Volume: calculated and measured

α-PdCl2 (Pnnm). Calculations give 22.43 Å³/atom with r2SCAN+rVV10, 22.67 Å³/atom with HSE06+D3 and 24.49 Å³/atom with r2SCAN. Experiment gives 23.33 Å³/atom (diffraction).

C4H12ORe (C2/c). Calculations give 8.59 Å³/atom with r2SCAN+rVV10. In the lab it is 9.17 Å³/atom (150 K, diffraction).

bismoclite (BiOCl) (P4/nmm). Calculations give 20.44 Å³/atom with PBE, 19.86 Å³/atom with HSE06 and 21.11 Å³/atom with SevenNet-0 (machine-learned potential). Measurements give 18.59 Å³/atom (diffraction), 18.52 Å³/atom (diffraction) and 18.49 Å³/atom (293 K, diffraction).

EuZnSi (P63/mmc). Calculations give 22 Å³/atom with r2SCAN, 21.97 Å³/atom with PBE and 23.24 Å³/atom with HSE06. Experiment gives 23.02 Å³/atom (diffraction).